Simulation summary

When C20H13Br2P in P-1, no. 2 is calculated with HSE06+D3, the electron effective mass is 2.26 m0.
When C7H8O2Te in P-1 is calculated with rVV10 (remark: doubtful), the hole eff. mass (directional harmonic avg.) is 2.220 m0.
We ran DFT-PBEsol on VCrMnGe in F-43m, no. 216 (-1.2% uniaxial strain along [110]) (remark: doubtful) and found that its average volume per atom is 11.9 Å³/atom.
We ran SevenNet-0 (machine-learned potential) on RuPdSi in P4/nmm, no. 129 (remark: doubtful: it relaxed to a cell whose proportions differ from the given one's by over 8%; without LO-TO splitting) and found that its highest optical phonon frequency at Γ is 351 cm-1.
We ran DFT-PBEsol on InGaAs2 in Cmmm, no. 65 and found that its spectral reflectance at 589 nm is 72.45 %, its real refractive index (589 nm) is 3.132, its extinction coefficient κ (λ = 589 nm) is 5.330, its real refractive index (193 nm) is 0.504 and its extinction coefficient κ (λ = 193 nm) is 2.371.
When ScBi2SeS3Cl in Cm, no. 8 (+1.5% biaxial strain in the (001) plane) is calculated with DFT-HSE06, the calculated band-gap energy is 2.53 eV.
When brookite (TiO2) (-0.75% biaxial strain in the (001) plane) is calculated with DFT-PBEsol, the hole eff. mass (directional harmonic avg.) is 1.443 m0, the strain energy is 1.346 meV per atom and the average in-plane stress (tensile positive) is -2.328 GPa. Experimentally, unstrained TiO2 (anatase, I41/amd) has a hole mass of 0.8 m_e (298 K).
When BaSn2 in P6/mmm, no. 191 is calculated with DFT-HSE06, the electronic density of states near the Fermi level (within about 0.2 eV) is 0.504 states/eV per atom, the c11 is 39.33 GPa, the c12 is 59.23 GPa, the c13 is 12.63 GPa, the c33 is 40.43 GPa and the c44 is 20.20 GPa.
We ran PET-OMat-S (machine-learned potential) on Fe2Ga in P-3m1, no. 164 and found that its GH is 56.62 GPa, its Young's modulus (Voigt–Reuss–Hill average) is 148.6 GPa, its c11 is 263.8 GPa, its c12 is 91.99 GPa, its c13 is 48.23 GPa and its c33 is 282.3 GPa.
We ran DFT-r2SCAN on Ba2AgAl in R3m, no. 160 and found that its electronic density of states near the Fermi level (within about 0.2 eV) is 0.764 states/eV per atom, its mean Fermi velocity ⟨vF⟩ is 2.739 10⁵ m/s, its GH is 5.42 GPa, its Young's modulus (Voigt–Reuss–Hill average) is 14.28 GPa, its c11 is 33.57 GPa and its c12 is 12.05 GPa.
When Ta4Pt5Pd in P4/mmm, no. 123 (+1.5% uniaxial strain along [100]) is calculated with DFT-r2SCAN, the electronic density of states near the Fermi level (within about 0.2 eV) is 0.620 states/eV per atom and the uniaxial stress (+ tensile, − compressive) is 4.385 GPa.
We ran HSE12s on PuPt3 in Pm-3m, no. 221 (remark: doubtful) and found that its average volume per atom is 17.5 Å³/atom. As measured, it has a volume of 17.32 Å³/atom (diffraction).
We ran DFT-r2SCAN on C6HI2N3O6 in C2, no. 5 (at 1.5 GPa) and found that its electron effective mass is 3.21 m0.
We ran DFT-PBEsol on In3GaP3Sb in Cm, no. 8 (-3% uniaxial strain along [010]) and found that its calculated band-gap energy is 0.00 eV.
When Fe3C in R-3c is calculated with DFT-r2SCAN, the net magnetic moment μ is 1.74 Bohr magnetons per atom. Experimentally, Fe3C (cementite, Pnma) has a saturation moment per atom of 1.2 μB (291 K, average per Fe atom at 18 C).
When RuCoNi2Si8 in R-3m, no. 166 (at 6 GPa) is calculated with DFT-r2SCAN, the electronic density of states near the Fermi level (within about 0.4 eV) is 0.234 states/eV per atom.
When BaSrF2 in R-3m, no. 166 is calculated with DFT (LDA) (remark: without LO-TO splitting), the highest optical phonon frequency at Γ is 318 cm-1.
When Bi2Ge2O7 in Fd-3m (-1.2% uniaxial strain along [001]) is calculated with DFT-r2SCAN, the electron effective mass is 0.55 m0.
We ran GW (G0W0@PBE) on hexagonal La2O3 (+2% uniaxial strain along [11-20]) and found that its calculated band-gap energy is 5.31 eV. Experiment gives unstrained La2O3 (P-3m1) a band gap of 6.0 eV (indirect, approximate).
We ran DFT-PBEsol on Ru4PtNi in Pm, no. 6 (Amm2 order) and found that its electronic density of states near the Fermi level (within about 0.4 eV) is 1.145 states/eV per atom.
We ran r²SCAN+D3(BJ) on PtNb2Te6 in C2/m, no. 12 and found that its average Nb-site bond length (8 nearest neighbors) is 2.887 Å.
We ran vdW-DF3-opt1 on C14H9I in Pnma, no. 62 (at 6 GPa) and found that its calculated band-gap energy is 1.88 eV.
We ran DFT-PBEsol on CaSc2Pt3 in P4/mmm, no. 123 (-3% uniaxial strain along [001]) and found that its average volume per atom is 18.2 Å³/atom.
We ran DFT-r2SCAN on Hf5Zr3N8 in P2/m, no. 10 (-2.25% biaxial strain in the (001) plane) and found that its a-axis lattice constant is 5.448 Å, its length of lattice vector b is 3.133 Å, its lattice constant c is 10.84 Å, its D_calc is 11.64 g/cm³, its average distance from each atom to its closest neighbor is 2.229 Å and its minimum first-shell coordination distance d_min of Hf is 2.211 Å.